Simulation summary

Crystal  Space group  System  Method  Remark  Theoretical band gap [eV]  measured
V3Ru2  C2/c  on the lattice of V3Co2  GGA-PBEsol  -  0.00  -
trigonal Mg8SSe7  P3m1, #156  ε_biax = -4.5% in the (0001) plane, all other strains zero  evGW0@r2SCAN  -  4.75  -
tetragonal InCd2LiSe4  I-42m, #121  ε_biax = +3% in the (001) plane, all other strains zero  HSE  -  1.92  -
trigonal ZrHfGeSe6  P3m1, #156  -  HSE  -  0.00  -
monoclinic In2O3  C2/m, #12  under 15 GPa  B3PW91  -  2.82  In2O3 (cubic, Ia-3) at ambient pressure: band gap 2.8 eV (direct)
tetragonal Rh2CoFe5  P4/mmm, #123  -  GGA-PBEsol  -  0.00  -
trigonal Al3Ga5Te3Se5  P3m1, #156  under 2 GPa  HSE06+D3  -  1.04  -
tetragonal AlPt2Ti  P4/mmm, #123  ε_biax = -1% in the (001) plane  HSE  -  0.00  -
Cu2InGaO4  P-6m2  -  DD-r2SCANH  -  2.30  -
trigonal TiTa2Si2C5  P3m1, #156  P3m1 site ordering, fraction of unlike pairs = 20%  HSE  -  0.00  -
tetragonal NiLuC2  P4/nmm, #129  lattice fixed to that of ScNiC2  HSE  -  0.00  -
rhombohedral Li4BaSb2  R-3m, #166  -  evGW0@r2SCAN  -  1.26  -
monoclinic NaP3O8  C2/m, #12  -  QSGW  -  9.46  -
SrNiBr6  R-3  -  PBEsol+DMFT  -  0.66  -
ZrGeSeTe3  Cmc21  -  rev-vdW-DF2  -  0.31  -
tetragonal WHg3N4  I-42m, #121  uniaxial strain ∥ [001]: -1%  HSE  -  0.79  -
Hg6SSeTe4  P3m1  -  PBE0  doubtful: the run may have ended in a false, metastable or unconverged electronic or spin state  0.54  -
rhombohedral Mn2S3  R-3c, #167  ε_biax = -1.5% in the (0001) plane  v2-sregTM  -  0.00  -
monoclinic SrO4  C2/c, #15  +3.6% [100]/[010] shear strain  GGA-PBEsol  -  0.00  -
monoclinic Ge2H4O2SSe  Pc, #7  -  HISS  -  3.63  -
monoclinic W4S6TeSe  Pm, #6  -  B1WC  -  1.34  -
monoclinic Zn4K2Cs2Sb3P  Cm, #8  -  HSE12  -  1.03  -
V2Fe  I4/mmm  -  r2SCAN+SOC  doubtful  0.00  -
BaTiO3  Amm2  -  HSE  -  3.53  BaTiO3 (P4mm): band gap 3.3 eV (n-type)
orthorhombic Sn2Cs4Cl4IBr3  Amm2, #38  -  DD-RSH-CAM  -  2.81  -
tetragonal WOBr4  I4, #79  -  GLLB-SC  -  1.87  -
Ag2Al2STe3  P1  P1 order with 50% unlike pairs  DFT-LDA  -  1.00  -
orthorhombic NiMn5  Pmmm, #47  -  r²SCAN  -  0.00  -
tetragonal Al2GaIn2Sb5  I-4m2, #119  -  GGA-PBEsol  -  0.27  -
tetragonal CoFe5Si2  P-4m2, #115  -  r²SCAN  -  0.00  -
orthorhombic TaScBa2O6  Pmm2, #25  -  PBE0  -  3.24  TaScBa2O6 (Fm-3m): band gap 4.66 eV (powder, diffuse reflectance)
hexagonal NbS  P-6m2, #187  -  HSE  -  0.00  -